{"formula": "Ca2SeTe", "sg": "P4/mmm", "case": "As substituting for Se, 25% As", "xc": "HSE06", "calculated widest gap near the Fermi level [eV]": 1.108, "calculated gap between filled and empty levels [eV]": 0.000, "net spin moment of the cell [μB]": 1}
{"formula": "GeS2 (germanium disulfide)", "sg": "Fdd2", "case": "tin-for-germanium substitution (site 1 of 2), 1-in-12 replacement", "measured": "undoped GeS2 (phase not stated): band gap 3.4 eV", "xc": "HSE06", "calculated widest gap near the Fermi level [eV]": 3.536, "calculated gap between filled and empty levels [eV]": 3.536}
{"formula": "Ge6S3SeTe2", "sg": "P1", "xc": "HSE06", "calculated widest gap near the Fermi level [eV]": 0.399, "calculated gap between filled and empty levels [eV]": 0.399}
{"formula": "Ta2O5", "sg": "Pmmn", "case": "Al substituting for Ta, 12.5% Al", "measured": "undoped Ta2O5 (phase not stated): band gap 4.2 eV (300 K)", "xc": "HSEsol", "remark": "doubtful: the moment doesn't fit the electron count, so bands are partly filled on this k-mesh", "calculated widest gap near the Fermi level [eV]": 2.091, "calculated gap between filled and empty levels [eV]": 0.000, "net spin moment of the cell [μB]": 1.5, "largest spin moment on one atom [μB]": 1.050}
{"formula": "Ba4N2FBr", "sg": "R-3m", "case": "sulfur-for-nitrogen substitution, 1-in-8 replacement", "xc": "LDA", "calculated widest gap near the Fermi level [eV]": 0.740, "calculated gap between filled and empty levels [eV]": 0.000}
{"formula": "LiCd2GaSe4", "sg": "I-4", "case": "lead-for-lithium substitution, 1-in-4 replacement", "xc": "optB88-vdW", "calculated widest gap near the Fermi level [eV]": 0.470, "calculated gap between filled and empty levels [eV]": 0.000}
{"formula": "RbSbS2", "sg": "P-1", "case": "lead-for-antimony substitution (site 2 of 2), doped with 25% lead", "xc": "HSE06", "calculated widest gap near the Fermi level [eV]": 1.965, "calculated gap between filled and empty levels [eV]": 0.000}
{"formula": "Ag2HfCl6", "case": "two-dimensional crystal", "xc": "HSE12", "calculated widest gap near the Fermi level [eV]": 4.563, "calculated gap between filled and empty levels [eV]": 4.563}
{"formula": "WMoSSe3", "case": "two-dimensional crystal", "xc": "LDA", "calculated widest gap near the Fermi level [eV]": 1.623, "calculated gap between filled and empty levels [eV]": 1.623}
{"formula": "RbTlZn2Sb2", "sg": "P-3m1", "case": "neutral missing zinc atom, cell size N_atoms = 24", "xc": "B3LYP", "calculated widest gap near the Fermi level [eV]": 0.582, "calculated gap between filled and empty levels [eV]": 0.000}
{"formula": "MgCdSTe", "sg": "P3m1", "case": "neutral cadmium-on-tellurium antisite (site 1 of 3), cell size N_atoms = 36", "xc": "PBEsol", "calculated widest gap near the Fermi level [eV]": 0.347, "calculated gap between filled and empty levels [eV]": 0.190}
{"formula": "BaRuSbO6", "sg": "P312", "case": "neutral copper at an interstitial site, cell size N_atoms = 27", "xc": "PBE0", "remark": "doubtful", "calculated widest gap near the Fermi level [eV]": 1.152}
{"formula": "ZnTe (zinc telluride)", "sg": "Pmmn", "measured": "ZnTe (sphalerite, F-43m): band gap 2.2 eV", "xc": "DD-r2SCANH", "calculated widest gap near the Fermi level [eV]": 2.419, "calculated gap between filled and empty levels [eV]": 2.419}
{"formula": "LN-type zinc metatitanate", "case": "phosphorus-for-oxygen substitution, 1-in-24 replacement", "measured": "undoped ZnTiO3 (R-3): band gap 3.1 eV", "xc": "PBEsol+U", "remark": "doubtful", "calculated widest gap near the Fermi level [eV]": 0.975}
{"formula": "MgHgO2", "sg": "R-3m", "case": "Bi substituting for Hg, 1 in 13", "xc": "BEEF-vdW", "calculated widest gap near the Fermi level [eV]": 1.013, "calculated gap between filled and empty levels [eV]": 0.109}
{"formula": "chalcopyrite MgSiP2", "sg": "I-42d", "case": "Ge substituting for P, 1 in 20", "measured": "undoped MgSiP2 (chalcopyrite, I-42d): band gap 2.34 eV (UV-vis-NIR transmittance)", "xc": "PBEsol", "remark": "doubtful", "calculated widest gap near the Fermi level [eV]": 0.481}
{"formula": "RbPt2Se3", "sg": "R-3m", "case": "neutral missing platinum atom (4-fold site), cell size N_atoms = 24", "xc": "HSE06", "calculated widest gap near the Fermi level [eV]": 0.583}
{"formula": "PtN2 (platinum pernitride)", "sg": "Pa-3", "case": "beryllium-for-nitrogen substitution, 1-in-16 replacement", "xc": "PBEsol", "remark": "doubtful", "calculated widest gap near the Fermi level [eV]": 0.503}
{"formula": "LiHfPtAl", "sg": "F-43m", "xc": "LDA", "calculated widest gap near the Fermi level [eV]": 1.404, "calculated gap between filled and empty levels [eV]": 1.404}
{"formula": "zincblende magnesium selenide", "case": "tellurium-for-selenium substitution, 1-in-27 replacement", "measured": "undoped MgSe (zinc blende, F-43m): band gap 4.05 eV (300 K)", "xc": "DD-r2SCANH", "calculated widest gap near the Fermi level [eV]": 4.408, "calculated gap between filled and empty levels [eV]": 4.408}
{"formula": "Ba2Se3", "sg": "I41md", "case": "chlorine-for-selenium substitution (5-fold site), 1-in-18 replacement", "xc": "r2SCAN", "calculated widest gap near the Fermi level [eV]": 1.092, "calculated gap between filled and empty levels [eV]": 0.000}
{"formula": "Bi3Sb9Se10Cl2Te6", "sg": "P1", "case": "dopants on nearby sites", "xc": "HSE06+D3(BJ)", "calculated widest gap near the Fermi level [eV]": 0.696, "calculated gap between filled and empty levels [eV]": 0.000}
{"formula": "NaSrBO3 (sodium strontium orthoborate)", "sg": "P21/c", "case": "lead-for-sodium substitution, 1-in-8 replacement", "xc": "DD-r2SCANH", "calculated widest gap near the Fermi level [eV]": 3.317, "calculated gap between filled and empty levels [eV]": 3.078, "net spin moment of the cell [μB]": 1, "largest spin moment on one atom [μB]": 0.165}
{"formula": "BaSr3S4", "sg": "Cmmm", "case": "phosphorus-for-sulfur substitution (next to 1 Ba and 5 Sr), 1-in-16 replacement", "xc": "HSE06", "calculated widest gap near the Fermi level [eV]": 1.340, "calculated gap between filled and empty levels [eV]": 1.254, "net spin moment of the cell [μB]": 1}
{"formula": "MgHgZnS3", "sg": "P3m1", "case": "bismuth-for-mercury substitution (site 2 of 2), 1-in-8 replacement", "xc": "HSE06", "remark": "doubtful: a missing or small moment may come from starting with too little spin, or none", "calculated widest gap near the Fermi level [eV]": 1.617, "calculated gap between filled and empty levels [eV]": 0.000, "net spin moment of the cell [μB]": 0.000, "largest spin moment on one atom [μB]": 0.000}
{"formula": "RbLiWO4", "sg": "I-4", "xc": "DD-r2SCANH", "calculated widest gap near the Fermi level [eV]": 8.844, "calculated gap between filled and empty levels [eV]": 8.844}
{"formula": "CsNaMg2Sb2", "sg": "P4mm", "case": "tin-for-antimony substitution (site 2 of 2), 1-in-8 replacement", "xc": "HSE06", "remark": "doubtful", "calculated widest gap near the Fermi level [eV]": 0.638, "net spin moment of the cell [μB]": 1}
{"formula": "ZrGe2O6", "sg": "C2/c", "case": "Bi substituting for Zr, 1 in 4", "xc": "HSE06", "calculated widest gap near the Fermi level [eV]": 3.373, "calculated gap between filled and empty levels [eV]": 1.173, "net spin moment of the cell [μB]": 1, "largest spin moment on one atom [μB]": 0.169}
{"formula": "vacancy-ordered double perovskite cesium tellurium bromide", "measured": "optical gap 2.68 eV (powder, UV-visible absorption)", "xc": "HSE06", "calculated widest gap near the Fermi level [eV]": 2.832, "calculated gap between filled and empty levels [eV]": 2.832}
{"formula": "Pb2Ti3O8", "sg": "P-1", "xc": "vdW-DF-cx", "calculated widest gap near the Fermi level [eV]": 1.890, "calculated gap between filled and empty levels [eV]": 1.890}
{"formula": "Cu3PSe4", "sg": "I-42m", "measured": "Cu3PSe4 (Pmn21): band gap 1.4 eV (powder, 295 K, diffuse reflectance)", "xc": "HSE06", "calculated widest gap near the Fermi level [eV]": 1.276, "calculated gap between filled and empty levels [eV]": 1.276}
{"formula": "hexagonal YGaO3", "sg": "P63cm", "case": "lutetium-for-yttrium substitution (site 1 of 2), 1-in-6 replacement", "xc": "r2SCAN", "calculated widest gap near the Fermi level [eV]": 3.561, "calculated gap between filled and empty levels [eV]": 3.561}